Calculated properties

| Crystal | Space group | System | Theory | Remark | Result | experiment |
|---|---|---|---|---|---|---|
| MgSnO2 | Pm | neutral Mg vacancy (site 1 of 3), 24-atom cell | vdW-DF | - | computed largest eigenvalue gap in the neighborhood of the Fermi level 0.906 eV; computed E$_{LUMO}$ − E$_{HOMO}$ 0.906 eV | - |
| Ba2Ag2CS | P-6m2 | P substituting for C, 1 in 4 | PBEsol | doubtful | density of electronic states g(E) within roughly 0.4 eV on either side of the Fermi level 0.282 states/eV per atom | - |
| tetragonal intermetallic Ni$_2$MnGa | #139 | (100) facet, thickness t = 5.7 Å | PBE | - | surface formation energy 1.77 J/m^2 | - |
| beta-ZrNCl | - | atomically thin sheet, N = 2 layers | r2SCAN+rVV10 | - | E$_{vac}$ − E$_{VBM}$ 6.86 eV | - |
| shandite Co$_3$InSnS$_2$ | - | $\mathrm{Sb_{Sn}}$, sublattice concentration 1/4 | PBEsol | doubtful: the moment doesn't fit the electron count, so bands are partly filled on this k-mesh | total spin magnetic moment of the cell 0.786 μB; maximum local spin moment 0.079 μB | - |
| β-Ga$_2$O$_3$ | #12 | (100) facet, thickness t = 17.9 Å | PBEsol | - | E$_{vac}$ − E$_{VBM}$ 7.07 eV | - |
| orthorhombic ordered Hf$_{0.5}$Ti$_{0.5}$O$_2$ | #18 | - | PBEsol | - | atomic volume 11.2 Å³ per atom | - |
| trigonal MoSeTe | #164 | atomically thin sheet, N = 3 layers | rVV10 | - | computed direct band gap 1.256 eV | - |
| omega-phase Hf | - | - | LDA | - | atomic volume 20.7 Å³ per atom | Hf (P63/mmc): volume 22.38 Å³/atom (diffraction) |
| HfTiAg | I4mm | (100) surface, 6.1 Å film | PBEsol | - | average nearest-neighbor distance ⟨d$_{NN}$⟩ 2.779 Å; slab thickness between the outermost nuclei 4.518 Å; shortest interatomic distance 2.645 Å | - |
| monoclinic intermetallic Hf$_4$AgCu | #12 | - | PBEsol | - | atomic volume 19.1 Å³ per atom | - |
| Ra | - | (110) film, about 11 Å thick | PBEsol | - | unit-cell edge length a 5.064 Å; unit-cell edge length b 7.161 Å; average nearest-neighbor distance ⟨d$_{NN}$⟩ 4.348 Å; vertical distance between the top and bottom atoms 7.071 Å | - |
| orthorhombic intermetallic TiMoCo | #46 | (010) facet, thickness t = 8.8 Å | LDA | - | work function 3.42 eV | - |
| tetragonal ordered Ga$_{0.75}$Al$_{0.25}$P | #121 | - | PBE | - | atomic volume 21.2 Å³ per atom | - |
| GaBP2 | R3m | - | r2SCAN | - | computed energy band gap 0.71 eV | - |
| cubic La$_3$YAl$_4$O$_{12}$ (lanthanum yttrium aluminum oxide) | #229 | - | PBE | - | electron effective mass 0.53 m₀ | - |